Simulation summary

Formula, Space group, System, Method, Remark, Result, observed
BaCrP2O7, P-1, -, HSE06, -, a-axis length 5.361 angstrom; length of lattice vector b 7.498 angstrom; lattice constant c 7.607 angstrom, "a = 5.382, b = 7.271, c = 7.589 Å (diffraction, on the paper's own axes)"
cubic Laves phase lanthanum dialuminide, Fd-3m, -, BEEF-vdW, -, average DOS within approximately ±0.4 eV of the Fermi level 0.636 states/eV per atom, -
ZrRuAl(10-10), P-62m, 8.4 Å slab, r2SCAN+SOC, doubtful, average DOS within approximately ±0.2 eV of the Fermi level 0.405 states/eV per atom, -
Cu2HgSiSe2Te2, C2, "I substituting for Se, 1 in 8", PET-MAD-S 1.6+D3(BJ) (machine-learned potential), -, substitutional energy 0.80 eV, -